Calculated properties

According to r2SCAN meta-GGA, Zr2V2WRe (C2/m) has a formation energy of -0.26 eV/atom.

At the PET-MAD-S 1.6 (machine-learned potential) level, LaN (Fm-3m) (at the lattice parameters of LaO) shows a longitudinal speed of sound in a polycrystal of 6.101 km/s, a transverse speed of sound in a polycrystal of 3.356 km/s and an elastic Debye temperature of 432.5 K. In experiments on unstrained LaN (Fm-3m), the Debye temperature is 300 K (calorimetric).

According to DFT (PBE), YScInN3 (P3m1) has a shear modulus (Hill average) of 95.92 GPa, a Young's modulus (Hill average) of 242.1 GPa, an elastic constant C11 of 328.3 GPa, an elastic constant C12 of 102.7 GPa and an elastic constant C13 of 85.04 GPa.

According to PET-OMAD-S (machine-learned potential), CsAgPb2Br6 (P4/mmm) has a lowest optical phonon at the zone centre (negative if imaginary) of -72.88 cm⁻¹.

According to optB88-vdW, MoP (P-6m2) ((0001) in-plane biaxial strain of +1.2%) has a lowest optical phonon at the zone centre (negative if imaginary) of 370.9 cm⁻¹.

According to DFT (PBEsol), BaZrO3 (Cmmm) (at the lattice parameters of PbZrO3) has a bulk modulus of 171 GPa.

According to rev-vdW-DF2, Ge2SbGaTe5 (P3m1) ((0001) in-plane biaxial strain of +1.6%) has a volume of 28.8 Å³/atom.

At the DFT (PBEsol) level, Pb2ZrSnO6 (Amm2) shows a mean electron effective mass of 0.46 m_e.

At the revTPSS level, PtCo2Ni (P3m1) (uniaxial strain ε = -2.4% along [1-100]) shows a density of states within about 0.2 eV of the Fermi level of 0.816 states/eV per atom, a mean Fermi velocity of 3.795 10⁵ m/s, a spin polarisation near the Fermi level of -60.15 % and a largest spin moment on one atom of 1.789 μB.

At the MACE-MPA-0 (machine-learned potential) level, zinc-blende GaAs (F-43m) (+2% biaxial strain in the (110) plane) shows a volume of 24.3 Å³/atom. Measurements on unstrained GaAs (F-43m) find a volume of 22.59 Å³/atom (diffraction).

According to PET-OMat-S (machine-learned potential), Fe3Co2Ni (P4/mmm) has an elastic constant C44 of 111.4 GPa and a Poisson's ratio (Hill average) of 0.359.

According to DFT (PBEsol), CoNiRhAl (I-4m2) has a volume of 11.9 Å³/atom.

At the DFT (PBEsol) level, Cu3Au5 (I4/mmm) (-1.6% uniaxial strain along [110]) shows a volume of 15.0 Å³/atom.

According to rev-vdW-DF2, Mo2SeTe3 (P-6m2) (P3m1 order with 15% unlike pairs) has a volume of 24.3 Å³/atom.

At the revPBE level, rock-salt ZrC (Fm-3m) shows a density of states at the Fermi level of 0.148 states/eV per atom.

At the r2SCAN meta-GGA level, Ag2CrF5 (C2/c) shows a calculated gap between filled and empty bands at the mesh's k-points, which can be wider than the band gap (0 if under 0.1 eV) of 1.84 eV.

At the DFT (PBE) level, Al3GaS6 (R3) (uniaxial strain ε = +2.25% along [0001]) shows a static dielectric constant of 19.6.

According to r2SCAN meta-GGA, rutile-type WO2 has a lowest optical phonon at the zone centre (negative if imaginary) of 133.3 cm⁻¹.

At the MEAM (force field) level, MnFeCo2Ni4 (Pmm2) (remark: without LO-TO splitting) shows a highest zone-center phonon frequency of 295 cm-1.

According to DFT-LDA, WNbS2Se2 (P3m1) ((0001) in-plane biaxial strain of +3%) has a density of states within about 0.2 eV of the Fermi level of 0.503 states/eV per atom.

According to DFT (PBEsol), a sheet of NbReS4 has an ionization energy of 5.77 eV.

According to r2SCAN meta-GGA, TaCrAlC (P-3m1) (P = 10 GPa) has a change in volume of -4.332 %.

At the r2SCAN+rVV10 level, β-H2NiO2 (starting from the C2/m structure) shows a density of 4.140 g/cm³, a mean distance to the nearest neighbour of 1.187 Å, a lattice constant a of 3.114 Å, a lattice constant c of 4.429 Å and a shortest distance from Ni to another atom of 2.061 Å. When it is measured, the density is 3850 kg/m³ (β) and a = 3.13 Å (hP3).

At the r2SCAN meta-GGA level, BaMgS2O7 (Ama2) (remark: doubtful) shows a formation energy of -1.94 eV/atom.